DFT results

r²SCAN+rVV10 gives As4 Ge2 Sr3 (space group P21/c) a cell volume per atom of 27 Å³ per atom. Experimentally, As4 Ge2 Sr3 (P21/c) has a volume of 27.21 Å³/atom (diffraction). r²SCAN+rVV10 gives Bi2 Mn1 Ti4 (space group I4/mcm) a ⟨ε_2^inter⟩ (λ = 800–2500 nm) of 28.0, an average C_abs/V of a small sphere in water (λ = 700–1350 nm) of 3.5 μm² per μm³ and an average C_abs/V of a small sphere in water (λ = 400–700 nm) of 11.1 μm² per μm³. r²SCAN predicts that Ag1 Ga1 Mg1 Te3 (space group Cm) has a shear elastic modulus of 15 GPa and an elastic modulus (E) of 40 GPa. G0W0@r²SCAN, before the exciton predicts that F7 Lu1 Pt1 (space group P21/c) has a calculated QP gap E_g (G₀W₀, no e–h interaction) of 6.30 eV. r²SCAN predicts that Co9 Si2 Tb1 (space group I41/amd) has a cell volume per atom of 12 Å³ per atom. r²SCAN+U with the gap of HSE06, with independent particles gives Ba1 Cs4 O18 V6 (space group R3c) a film k at 365 nm of 0.00 and a film RI at 365 nm of 1.99. r²SCAN+rVV10 predicts that F1 N3 O2 S1 (space group P212121) has a net magnetic moment μ of 0.0 μB per atom. r²SCAN predicts that Pt6 Sr2 Zn3 (space group R-3c) has a density of 12.51 g/cm^3, a formation energy with respect to competing phases of 169 meV atom⁻¹, a cohesive energy of the solid of 4.48 eV/atom and a D(E_F) of 0.38 per eV per atom. a photodiode's simulation (drift-diffusion, with HSE06's gap and AMSET on r²SCAN's bands) predicts that BaSrMgTeO6 (space group F-43m) has a photodiode cut-off frequency of 7.34 GHz, an efficiency-bandwidth product of 7.34 GHz, a saturation photocurrent density of 1458.9 A/cm² and a QE at 213 nm of 100 %. r²SCAN+DMFT at 600 K with J = 0.55 eV and a fixed double counting gives Ge6 La1 Mn6 (space group Cmmm) (j: 0.55, double counting: fixed, bands: r2scan, kelvin: 600) a sensitivity of the electrical resistivity to a factor-of-ten decrease in the assumed scattering rate of 5 %, a paramagnetic-state power factor at 600 K from dynamical mean-field theory of 0.3 μW/(cm K²) and an electronic thermal conductivity κ_e in the paramagnetic state at 600 K from DMFT of 7.7 W/mK. TASK predicts that Ge1 O1 Sr3 (space group Pnma) has a calculated E_g of 1.2 eV. r²SCAN gives a P3 V5(10-10) slab (space group P63/mcm) a WF of 4.6 eV.